DFT results

tetragonal Ti2Zr3O10 (space group I4/mmm, tetragonal), P = 4.5 GPa by rigid-ion Morse (force field) => cell volume per atom 10.5 Å^3/atom
hexagonal AlSc5N6 (space group P-6m2, hexagonal) by r2SCAN+rVV10 => cell volume per atom 12.8 Å^3/atom
orthorhombic Al2Zn3Pd3 (space group Pmm2, orthorhombic), P = 9 GPa by DFT (PBE) => cell volume per atom 13.9 Å^3/atom
monoclinic tin(IV) bromide (SnBr4) (space group P21/c, monoclinic) by r2SCAN+D3(BJ) => cell volume per atom 36.4 Å^3/atom [experimental value: volume = 38.96 Å³/atom (diffraction)]
monoclinic Al3GaIn2P6 (space group Cm, monoclinic), uniaxial [010] strain of -1% by GFN1-xTB (tight binding) => cell volume per atom 23.0 Å^3/atom
LiHS (space group Ama2) by r2SCAN meta-GGA => cell volume per atom 15.7 Å^3/atom [experimental value: volume = 15.90 Å³/atom (diffraction)]
trigonal Al5BN6 (space group P3m1, trigonal), P = 7.5 GPa by DFT (PBEsol) => cell volume per atom 9.4 Å^3/atom
2H-SiC (space group P63mc), +0.5% biaxial strain in the (0001) plane by DFT-LDA => cell volume per atom 10.2 Å^3/atom [experimental value: unstrained SiC (P63mc): volume = 10.34 Å³/atom (diffraction)]
triclinic silica (SiO2) (space group P1, triclinic), (001) plane strained biaxially by -2% by non-SCC DFTB (tight binding) => cell volume per atom 15.7 Å^3/atom [experimental value: unstrained SiO2 (P1): volume = 14.74 Å³/atom (diffraction)]
Na6GeS (space group P-6m2), at 4 GPa by DFT (PBE) => cell volume per atom 22.3 Å^3/atom
orthorhombic silver telluride (Ag2Te) (space group Cmce, orthorhombic) by r2SCAN meta-GGA => cell volume per atom 23.9 Å^3/atom [experimental value: Ag2Te (P21/c): volume = 22.56 Å³/atom (297 K, diffraction)]
tetragonal Al2In2Na3K (space group P-4m2, tetragonal), uniaxial [110] strain of -0.5% by DFT (PBEsol) => cell volume per atom 24.0 Å^3/atom